r2SCAN predicts that orthorhombic AlSi₄C₄N (space group Pmc2₁, #26) has an incompressibility of 224 GPa.
r²SCAN+U gives monoclinic Ni(ClO₃)₂ (nickel chlorate) (space group P2₁, #4) an incompressibility of 29 GPa.
r2SCAN predicts that hexagonal PdPtSi (space group P-62m, #189) has an incompressibility of 212 GPa.
Experiment gives WO3 (P21/c) a bulk modulus of 27 GPa. r2SCAN predicts that trigonal WO₃ (tungsten(VI) oxide) (space group P3, #143) has an incompressibility of 57 GPa.
r²SCAN+rVV10 gives monoclinic Pb₂Se₅ (space group C2, #5) an incompressibility of 23 GPa.
r²SCAN+rVV10 predicts that Cs4Pd (space group Im-3m) has an incompressibility of 6 GPa.
r2SCAN gives orthorhombic FeIr₅ (space group Cmmm, #65) an incompressibility of 326 GPa.
PBEsol predicts that hexagonal CaBeGe (space group P6₃/mmc, #194) has an incompressibility of 63 GPa.
r²SCAN+rVV10 gives triclinic ordered AgMg₂.₅Cd₁.₅I₉ (space group P1, #1) an incompressibility of 20 GPa.
r2SCAN gives cubic IrPTe (space group P2₁3, #198) an incompressibility of 168 GPa.
r2SCAN gives orthorhombic Be₈GeSi₂As₂Se₇ (space group Pmm2, #25) an incompressibility of 80 GPa.
r²SCAN+rVV10 predicts that triclinic Na₃Li₂SrNbNiAs₄ (space group P1, #1) has an incompressibility of 45 GPa.
As measured, TiTe2 (P-3m1) has a bulk modulus of 28.6 GPa (1T, CdI2-type trigonal, powder, high-pressure synchrotron XRD). r2SCAN gives 1T-TiTe2 (space group P-3m1) an incompressibility of 21 GPa.
r²SCAN+rVV10 predicts that tetragonal Tl₂BaSnTe₄ (space group I-42m, #121) has an incompressibility of 25 GPa.
r²SCAN+U gives triclinic Cr₄Ti₅GeO₁₈ (space group P-1, #2) an incompressibility of 209 GPa.
r²SCAN+rVV10 gives orthorhombic InGaGeAs₂ (space group Imm2, #44) an incompressibility of 66 GPa.
r²SCAN+rVV10 gives hexagonal Sc₂BeSi₃ (space group P6/mmm, #191) an incompressibility of 108 GPa.
r²SCAN+rVV10 gives MgHgTe2 (space group I-42d) an incompressibility of 41 GPa.
r2SCAN predicts that YbGa2N2 (space group P63/mmc) has an incompressibility of 137 GPa.
r²SCAN+rVV10 gives rhombohedral NaSnS₂ (space group R-3m, #166) an incompressibility of 49 GPa.
r2SCAN predicts that rhombohedral Ba₃LaTi₄O₁₂ (space group R32, #155) has an incompressibility of 182 GPa.
PBEsol gives anti-post-perovskite V₃PN an incompressibility of 252 GPa.
r2SCAN gives Mg2SeS (space group R-3m) an incompressibility of 72 GPa.
r²SCAN+rVV10 gives TlOsOBr4 (space group C2/m) an incompressibility of 38 GPa.
PBEsol gives trigonal MgAlZr₆N₈ (space group P3m1, #156) an incompressibility of 229 GPa.
r2SCAN gives cubic Mg₄P₆N₁₂Te (space group I-43m, #217) an incompressibility of 153 GPa.
r2SCAN gives monoclinic Fe₂GaAs₂ (space group Pm, #6) an incompressibility of 64 GPa.
r²SCAN+rVV10 predicts that tetragonal ordered In₀.₅Al₀.₅Sb (space group P-4m2, #115) has an incompressibility of 52 GPa.
r2SCAN gives RhTe3 (space group Im-3) an incompressibility of 77 GPa.
r²SCAN+U predicts that Pr8Ni4O17 (space group C2) has an incompressibility of 161 GPa.
r²SCAN+U predicts that monoclinic MnVF₄ (space group P2/m, #10) has an incompressibility of 56 GPa.
r2SCAN predicts that monoclinic Mg₁₅Ti₂O₁₄NF₄ (space group P2/m, #10) has an incompressibility of 145 GPa.